[DFT (PBEsol)] ordered Co₂Ge₀.₅Si₀.₅ (Pna2₁, orthorhombic): shear modulus = 89 GPa, Young's modulus = 236 GPa
[DFT (r2SCAN)] diboron trioxide (P6₁, hexagonal): cell volume per atom = 7 Å^3/atom; vs lab value: B2O3 (P3121): volume 9.05 Å³/atom (diffraction)
[r2SCAN+rVV10] InC (F4̄3m, cubic): magnetic moment per atom = 0.0 μB/atom
[HSE06+D3] YMnTe₃ (Cmcm, orthorhombic): density = 6.71 g/cm^3
[r2SCAN+rVV10] Co₃TiS₅ (Cm, monoclinic): max. atomic moment = 2.13 μB, magnetization = 0.07 T, abs(P(E_F)) = 18 %
[r2SCAN+U] Tl₂NiGeO₅ (C2/m, monoclinic): cell volume per atom = 14 Å^3/atom
[PBEsol against the same mixture relaxed again] Ti₄VN₄ (I4/m, tetragonal), compare: mixture: ΔE vs. competing-phase mixture (PBEsol) = 30 meV per atom
[r2SCAN+rVV10] Au₄S (P2₁/c, monoclinic): cell volume per atom = 18 Å^3/atom